Ba2GeSe4 (space group Ama2), -2.4% biaxial strain in the (001) plane; PET-OMAD-S (machine-learned potential); mean atomic volume 30.5 Å³ per atom; vs lab value: unstrained Ba2GeSe4 (P21/m): volume 30.72 Å³/atom (diffraction)
intermetallic RuCu₂Al₃ (space group P4/mmm); DFT (r2SCAN); mean atomic volume 13.1 Å³ per atom
BSiPN₄ (space group R3); r2SCAN+D4; mean atomic volume 11.7 Å³ per atom
ordered In₀.₅Ga₀.₅As₀.₇₅Sb₀.₂₅ (space group R3m); hybrid DFT (HSE06); mean atomic volume 27.2 Å³ per atom
cobalt platinum nickel silicide CoPtNiSi₃ (space group R3m); SG4; mean atomic volume 13.3 Å³ per atom
ZnAg₂SiS₂Te₂ (space group Fmm2); r2SCAN-L; mean atomic volume 25.4 Å³ per atom
intermetallic LaAg₃Au (space group Imm2); PET-OMat-S (machine-learned potential); mean atomic volume 22.3 Å³ per atom
tetragonal perovskite PbBaO₃, -1% biaxial strain in the (100) plane; DFT (PBEsol); mean atomic volume 15.4 Å³ per atom; vs lab value: unstrained PbBaO3 (C2/m): volume 15.47 Å³/atom (diffraction)